First-principles data

PBEsol gives AlH3 (aluminum hydride) (#167) ((10-10) plane strained biaxially by +2%, remaining dimensions unchanged) a calculated band gap of 2.12 eV. In experiments on unstrained AlH3 (R-3c), the optical gap is 3.72 eV (powder, UV-vis diffuse reflectance absorption edge).
GW (G0W0@PBE) gives laurite (ruthenium disulfide) a calculated band gap of 0.55 eV. Experimentally, it has a band gap of 1.3 eV.
PBE gives B3N2P (#119) a calculated band gap of 1.35 eV.
PBE gives B1 potassium fluoride a calculated band gap of 6.00 eV. In the lab, KF (Fm-3m) shows a band gap of 10.8 eV.
HSE03 gives MgSe2Zn (#156) a calculated band gap of 2.58 eV.
GW (G0W0@PBE) predicts that rock salt calcium telluride (#225) has a calculated band gap of 2.75 eV. In experiments on it, the optical gap is 4.1 eV.
HSE06 gives rock-salt MgS (Fm-3m) a calculated band gap of 3.79 eV.
HSE06 gives CdMgSe2 (#160) a calculated band gap of 2.34 eV.